formula; space group; experimental value; functional; computed smallest direct gap [eV]
HfSbPS₆; P1̄, no. 2; -; r2SCAN+rVV10; 2.17
Ge₂SeS; P2₁/m, no. 11; Ge2SeS (alloy, Pnma): smallest direct gap 1.38 eV (polarised absorption and photoreflectance); HSE06; 1.57
magnesium metaborate; C2/c, no. 15; -; HSE06; 6.51
In₂GeTe₄; P1, no. 1; -; r2SCAN+rVV10; 0.95
Ca2SnSiTe6; Pbam; -; r2SCAN; 0.52
Li₃YMn₂Zr₂N₆; P3m1, no. 156; -; HSE06; 1.22
MgAl2Se4; I-4; -; HSE06; 3.78
BeCN₂; Pc, no. 7; -; HSE06; 3.08